{"compound": "C14 TiCr2", "space_group": "P6_3/mmc", "observed": "a = 4.932, c = 7.961 Å (MgZn2 type (C14), high-temperature phase)", "method": "rev-vdW-DF2", "unit-cell parameter a [angstrom]": 4.848, "c [angstrom]": 7.773}
{"compound": "BiTaO4", "space_group": "Pnna", "method": "HSE06", "remark": "of the electrons alone, at long wavelengths", "RI": 2.22, "Δn": 0.0487}
{"compound": "C15 TaCo2", "space_group": "Fd-3m", "observed": "volume 12.59 Å³/atom (diffraction)", "method": "r2SCAN", "atomic volume [Å3/atom]": 12.8}
{"compound": "wurtzite CdSe", "space_group": "P6_3mc", "system": "r2SCAN+rVV10 optimized structure", "observed": "band gap 1.73 eV (wurtzite)", "method": "G0W0 from r2SCAN", "calculated band-gap energy [eV]": 1.89}
{"compound": "tetragonal SrC2", "space_group": "I4/mmm", "system": "on the r2SCAN structure", "method": "RPA", "cohesive energy per atom [eV per atom]": 5.49}
{"compound": "CaAlSiN3", "space_group": "Cc", "method": "revPBE", "atomic volume [Å3/atom]": 12.1}
{"compound": "δ3-MoN", "method": "HSE06+D3", "net magnetization [μB per atom]": 0.00}
{"compound": "tetragonal BaTiO3", "space_group": "P4mm", "observed": "formation enthalpy -1660 kJ/mol (298 K, Barin's thermochemical tables)", "method": "SCAN", "enthalpy of formation [eV per atom]": -3.45}